Calculated properties

| compound | space group | system | theory | remark | calculated smallest direct gap [eV] | experiment |
|---|---|---|---|---|---|---|
| Ca$_{2}$OsH$_{6}$ | No. 225 | +2% (110) biaxial strain | GW (G0W0@PBE) | - | 4.171 | - |
| Ga$_{3}$Al$_{4}$P$_{2}$As$_{5}$ | No. 8 | -2% (010) biaxial strain | HSE06@PBE | - | 2.137 | - |
| zinc-blende GaN | No. 216 | -2.4% (110) biaxial strain | HSE06@PBE | - | 3.156 | unstrained GaN (zincblende, F-43m): band gap = 3.3 eV (0 K) |
| tetragonal ZrO$_{2}$ | - | [110] axis strained uniaxially by +2% | PBE0@PBE | - | 6.731 | ZrO2 (tetragonal, P42/nmc): smallest direct gap = 5.87 eV (film, nanostructure, 5 nm layers in Al2O3 nanolaminate, Al2O3 absorption subtracted, optical transmission and reflection) |
| InGaO$_{3}$ | No. 148 | [1-100] axis strained uniaxially by -2.4% | HSE06 hybrid DFT | - | 3.248 | unstrained InGaO3 (β-Ga2O3 type, C2/m): band gap = 3.3 eV (approximate) |
| MgZnO2 | P-4m2 | +2.4% biaxial strain in the (100) plane | DFT (PBE) | - | 1.700 | MgZnO2 (alloy, P63mc): band gap = 4.5 eV (film) |
| KNa$_{2}$AgO$_{2}$ | No. 107 | - | GW (G0W0@PBE) | - | 4.043 | - |
| Sc$_{3}$InGa$_{2}$N$_{6}$ | No. 156 | -1.2% (0001) biaxial strain | r2SCAN+rVV10+SOC | - | 1.898 | - |
| Ge$_{3}$Si | No. 164 | +2% (11-20) biaxial strain | r2SCAN meta-GGA | - | 0.149 | - |
| CSiO$_{4}$ | No. 65 | - | RPBE | - | 2.207 | - |
| CdTe | - | - | GW (G0W0@PBE) | - | 1.433 | band gap = 1.5 eV (bulk) |
| α-CsCl | Pm-3m | - | HSE06 hybrid DFT | - | 6.697 | band gap = 8.3 eV |
| Na$_{2}$TlScBr$_{6}$ | No. 225 | at 8 GPa | DFT-LDA | - | 1.346 | - |
| cubic BaSnO$_{3}$ | No. 221 | - | DFT (PBE) | - | 1.417 | smallest direct gap = 3.1 eV (cubic perovskite, single crystal, optical transmission) |
| AlB$_{3}$N$_{4}$ | No. 25 | at 2 GPa | PBEsol+D3(BJ) | - | 2.575 | - |
| Ge$_{4}$STe$_{3}$ | No. 6 | +1.5% (001) biaxial strain | HSE06@PBE | doubtful: the k-points may have missed a band edge, or a crossing of bands | 0.850 | - |
| CdInGaO$_{4}$ | No. 160 | at the lattice parameters of CdInAlO$_{4}$ | DFT (PBE) | - | 0.871 | - |
| Ga$_{2}$ScAlO$_{6}$ | No. 1 | +1% (100) biaxial strain | PBE0+D3(BJ)-ATM | - | 5.746 | - |
| WMoO$_{6}$ | - | atomically thin sheet, both in-plane lattice constants changed by +0.8% | HSE06@PBE | - | 3.997 | - |
| LaLuO$_{3}$ | No. 156 | -0.8% (0001) biaxial strain | HSE06@PBE | - | 6.132 | unstrained LaLuO3 (perovskite, Pnma): optical gap = 5.6 eV |
| TaNbSe$_{5}$ | No. 8 | - | HSE06@PBE | - | 1.315 | - |
| c-BN | - | - | GW (G0W0@LDA) | - | 10.91 | BN (hexagonal (layered), P63/mmc): smallest direct gap = 6.42 eV (film, 300 K, photocurrent excitation spectroscopy) |
| Hf2ZrSiO8 | Pmm2 | - | DFT (PBEsol) | - | 1.785 | - |
| SnZnS$_{2}$ | No. 187 | - | PW91 | - | 0.954 | - |
| YSc$_{2}$InN$_{4}$ | No. 99 | - | GW (G0W0@PBE) | - | 1.196 | - |
| GaBiO4 | P3121 | - | DFT-LDA | - | 1.038 | - |
| HgZnTe2 | P63mc | - | PBE0 | doubtful: differences from other cells or methods may come from unequal k-meshes, smearings or other settings | 1.326 | - |
| In$_{6}$WO$_{12}$ | No. 148 | +4.5% biaxial (0001) strain at constant perpendicular cell length | DFT-LDA | - | 1.376 | - |
| Sn$_{4}$SiGe$_{3}$N$_{8}$ | No. 1 | - | B3LYP | - | 2.898 | - |
| CdSn5O6 | Cm | - | HSE06@PBE | - | 2.022 | - |
| AlB2N2P | Cm | -0.5% uniaxial strain along [001] | r2SCAN meta-GGA | - | 2.143 | - |
| WMo3S8 | Pmm2 | +1.2% biaxial strain in the (010) plane | PBE+D3(BJ) | - | 1.391 | - |